First-principles data

PBE run on PbSiO3 (space group Pm-3m) finished: Poisson's ratio (Hill average) = 0.256, longitudinal speed of sound in a polycrystal = 6.292 km/s, transverse speed of sound in a polycrystal = 3.601 km/s, elastic Debye temperature = 543.6 K
r2SCAN run on zinc blende gallium phosphide (space group F-43m) finished: Poisson's ratio (Hill average) = 0.236, Vickers hardness (empirical estimate) = 8.670 GPa, longitudinal speed of sound in a polycrystal = 6.337 km/s, transverse speed of sound in a polycrystal = 3.726 km/s, elastic Debye temperature = 451.4 K [experimental value: Poisson's ratio = 0.31 (single crystal), Knoop hardness = 9.45 GPa (25 g load, varies by ±1550 MPa with indenter orientation), longitudinal speed of sound = 6.32 km/s (298 K), transverse speed of sound = 3.75 km/s, Debye temperature = 456 K (zincblende)]
PBEsol+U run on magnesium oxide (space group F-43m) finished: Poisson's ratio (Hill average) = 0.331, longitudinal speed of sound in a polycrystal = 8.032 km/s, transverse speed of sound in a polycrystal = 4.038 km/s, elastic Debye temperature = 589.5 K [experimental value: MgO (Fm-3m): Poisson's ratio = 0.18 (295 K, Voigt-Reuss-Hill average of measured elastic constants); MgO (periclase, Fm-3m): Debye temperature = 936 K (from elastic constants, from room-temperature mean sound velocity); MgO (rock salt, Fm-3m): longitudinal speed of sound = 9.699 km/s (298 K, Hill average of single-crystal elastic constants, ultrasonic pulse), transverse speed of sound = 6.039 km/s (293 K, Hill average of single-crystal constants, resonance)]
r2SCAN run on antifluorite magnesium germanide finished: Poisson's ratio (Hill average) = 0.157, longitudinal speed of sound in a polycrystal = 6.249 km/s, transverse speed of sound in a polycrystal = 3.987 km/s, elastic Debye temperature = 469.1 K [experimental value: Debye temperature = 363 K (300 K)]
PBE run on ε-iron monosilicide finished: Poisson's ratio (Hill average) = 0.238, longitudinal speed of sound in a polycrystal = 7.996 km/s, transverse speed of sound in a polycrystal = 4.686 km/s, elastic Debye temperature = 695.6 K [experimental value: Debye temperature = 494 K (epsilon, from Mössbauer f-factor, 300-850 K, Mössbauer spectroscopy)]
PBE run on gallium antimonide (space group F-43m), on the lattice of InSb (remark: doubtful) finished: Poisson's ratio (Hill average) = 0.029, longitudinal speed of sound in a polycrystal = 3.035 km/s [experimental value: unstrained GaSb (zincblende, F-43m): Poisson's ratio = 0.31]
PBE run on rock salt lead selenide finished: Poisson's ratio (Hill average) = 0.256, longitudinal speed of sound in a polycrystal = 3.242 km/s, transverse speed of sound in a polycrystal = 1.857 km/s, elastic Debye temperature = 197.5 K [experimental value: Poisson's ratio = 0.28, longitudinal speed of sound = 3220 m/s, or 3.22 km/s (NaCl type), transverse speed of sound = 1750 m/s (300 K, ultrasonic pulse-echo), Debye temperature = 138 K (cubic, single crystal)]
r2SCAN run on cubic BaMoO3 finished: Poisson's ratio (Hill average) = 0.293, longitudinal speed of sound in a polycrystal = 6.715 km/s, transverse speed of sound in a polycrystal = 3.635 km/s, elastic Debye temperature = 510.9 K
PBEsol run on GeTe (space group Fm-3m), on the lattice of MnTe finished: Poisson's ratio (Hill average) = 0.297 [experimental value: unstrained GeTe (R3m): Poisson's ratio = 0.27 (resonant ultrasound spectroscopy at room temperature)]
PBE run on NiZrF6 (space group Fm-3m) finished: Poisson's ratio (Hill average) = 0.316, longitudinal speed of sound in a polycrystal = 6.232 km/s, transverse speed of sound in a polycrystal = 3.233 km/s, elastic Debye temperature = 423.5 K
PBEsol run on rock salt titanium nitride (space group Fm-3m) finished: Poisson's ratio (Hill average) = 0.229, longitudinal speed of sound in a polycrystal = 10.13 km/s, transverse speed of sound in a polycrystal = 6.009 km/s, elastic Debye temperature = 942.0 K [experimental value: Poisson's ratio = 0.25, longitudinal speed of sound = 9.4 km/s (Brillouin scattering), transverse speed of sound = 5.72 km/s (Brillouin scattering), Debye temperature = 636 K (B1, calorimetric, computed per mole of metal atoms, not per mole of all atoms, low-temperature specific heat)]
r2SCAN run on Ta4GeC3 (space group P-43m) finished: Poisson's ratio (Hill average) = 0.431, longitudinal speed of sound in a polycrystal = 4.498 km/s, transverse speed of sound in a polycrystal = 1.564 km/s, elastic Debye temperature = 209.5 K
PBE run on pyrite-type platinum diantimonide finished: Poisson's ratio (Hill average) = 0.265, longitudinal speed of sound in a polycrystal = 4.185 km/s, transverse speed of sound in a polycrystal = 2.366 km/s, elastic Debye temperature = 271.9 K [experimental value: Debye temperature = 330 K (pyrite, single crystal, 0 K, calorimetric, approximate)]
PBEsol run on cubic rubidium niobate, on the lattice of KNbO3 finished: Poisson's ratio (Hill average) = 0.244, longitudinal speed of sound in a polycrystal = 8.119 km/s, transverse speed of sound in a polycrystal = 4.721 km/s, elastic Debye temperature = 669.0 K
PBE+D3(BJ) run on zinc telluride (space group F-43m) finished: Poisson's ratio (Hill average) = 0.321, longitudinal speed of sound in a polycrystal = 3.653 km/s, transverse speed of sound in a polycrystal = 1.876 km/s, elastic Debye temperature = 203.0 K [experimental value: Poisson's ratio = 0.3 (isotropic average of measured elastic constants), longitudinal speed of sound = 3.8 km/s (298 K), Debye temperature = 223 K (zincblende, from elastic constants, low-temperature limit)]
PBE+D3(BJ) run on ZB gallium arsenide finished: Poisson's ratio (Hill average) = 0.252, Vickers hardness (empirical estimate) = 6.240 GPa, longitudinal speed of sound in a polycrystal = 4.900 km/s, transverse speed of sound in a polycrystal = 2.824 km/s, elastic Debye temperature = 327.4 K [experimental value: Poisson's ratio = 0.24, Vickers hardness = 6.8 GPa (load 0.5 N, 295 K), longitudinal speed of sound = 5.24 km/s, transverse speed of sound = 3.35 km/s (300 K), Debye temperature = 344 K (0 K)]
PBE run on WV2 (space group Fd-3m), on the lattice of TaV2 finished: Poisson's ratio (Hill average) = 0.302, longitudinal speed of sound in a polycrystal = 5.296 km/s, transverse speed of sound in a polycrystal = 2.823 km/s, elastic Debye temperature = 379.7 K
LDA run on Ba2CaMoO6 (space group Fm-3m) finished: Poisson's ratio (Hill average) = 0.262, longitudinal speed of sound in a polycrystal = 6.339 km/s, transverse speed of sound in a polycrystal = 3.601 km/s, elastic Debye temperature = 493.0 K
PBEsol run on rock-salt AgCl (space group Fm-3m) finished: Poisson's ratio (Hill average) = 0.435, longitudinal speed of sound in a polycrystal = 3.380 km/s, transverse speed of sound in a polycrystal = 1.145 km/s, elastic Debye temperature = 142.4 K [experimental value: Poisson's ratio = 0.41 (cerargyrite), longitudinal speed of sound = 3.114 km/s (rock salt, 295 K, Hill average of single-crystal elastic constants, ultrasonic pulse), transverse speed of sound = 1.206 km/s (rock salt, 300 K, Hill average of single-crystal constants, ultrasonic pulse), Debye temperature = 180 K (calorimetric, fit at T near theta/2)]
PBE run on rock salt yttrium nitride finished: Poisson's ratio (Hill average) = 0.197, longitudinal speed of sound in a polycrystal = 7.436 km/s, transverse speed of sound in a polycrystal = 4.568 km/s, elastic Debye temperature = 612.1 K
PBE run on CsTlBr3 (space group Pm-3m) finished: Poisson's ratio (Hill average) = 0.346, longitudinal speed of sound in a polycrystal = 2.347 km/s, transverse speed of sound in a polycrystal = 1.138 km/s, elastic Debye temperature = 110.8 K
r2SCAN run on rock salt barium telluride finished: Poisson's ratio (Hill average) = 0.255, longitudinal speed of sound in a polycrystal = 3.308 km/s, transverse speed of sound in a polycrystal = 1.898 km/s, elastic Debye temperature = 177.7 K
PBE run on K2AgInCl6 (space group Fm-3m) finished: Poisson's ratio (Hill average) = 0.387, longitudinal speed of sound in a polycrystal = 3.472 km/s
r2SCAN run on yttrium dialuminide (space group Fd-3m) finished: Poisson's ratio (Hill average) = 0.191, longitudinal speed of sound in a polycrystal = 6.661 km/s, transverse speed of sound in a polycrystal = 4.115 km/s, elastic Debye temperature = 496.2 K [experimental value: Debye temperature = 289 K (MgCu2 type, from Bloch-Grüneisen fit to resistivity, Bloch-Grüneisen resistivity fit)]
PBEsol run on TiPdSn (space group F-43m), on the lattice of HfPdSn finished: Poisson's ratio (Hill average) = 0.292, longitudinal speed of sound in a polycrystal = 4.590 km/s, transverse speed of sound in a polycrystal = 2.489 km/s, elastic Debye temperature = 301.6 K
PBEsol run on Ag3NbS4 (space group P-43m) finished: Poisson's ratio (Hill average) = 0.289, longitudinal speed of sound in a polycrystal = 3.378 km/s, transverse speed of sound in a polycrystal = 1.839 km/s, elastic Debye temperature = 205.8 K, hole mass (harmonic mean over directions) = 0.708 m_e
PBE run on sodium hexafluoroarsenate (space group Fm-3m), on the lattice of NaSbF6 finished: Poisson's ratio (Hill average) = 0.305, longitudinal speed of sound in a polycrystal = 2.581 km/s, transverse speed of sound in a polycrystal = 1.366 km/s, elastic Debye temperature = 169.8 K
PBE run on zinc-blende HfC (space group F-43m) finished: Poisson's ratio (Hill average) = 0.406 [experimental value: HfC (Fm-3m): Poisson's ratio = 0.166 (polycrystal, 95% dense, 298 K)]
r2SCAN run on Nb4GeC3 (space group P-43m) finished: Poisson's ratio (Hill average) = 0.458
r2SCAN run on TlBiO3 (space group Pm-3m) finished: Poisson's ratio (Hill average) = 0.273, longitudinal speed of sound in a polycrystal = 4.543 km/s, transverse speed of sound in a polycrystal = 2.538 km/s, elastic Debye temperature = 337.8 K
PBEsol run on fluorite-type SrCl2 (space group Fm-3m) finished: Poisson's ratio (Hill average) = 0.327, longitudinal speed of sound in a polycrystal = 4.288 km/s, transverse speed of sound in a polycrystal = 2.173 km/s, elastic Debye temperature = 240.3 K [experimental value: Poisson's ratio = 0.327 (fluorite, 298 K, Hill average of single-crystal constants, Brillouin scattering elastic constants), longitudinal speed of sound = 4.122 km/s (fluorite), transverse speed of sound = 2.25 km/s (195 K, orientational average), Debye temperature = 224 K (fluorite, calorimetric, from low-temperature specific heat)]
LDA+U run on zinc blende cadmium telluride (space group F-43m) finished: Poisson's ratio (Hill average) = 0.353, longitudinal speed of sound in a polycrystal = 3.315 km/s, transverse speed of sound in a polycrystal = 1.580 km/s, elastic Debye temperature = 164.7 K [experimental value: Poisson's ratio = 0.4, longitudinal speed of sound = 3.35 km/s (zincblende), transverse speed of sound = 1.7 km/s (zincblende, 300 K), Debye temperature = 164 K (sphalerite, 0 K)]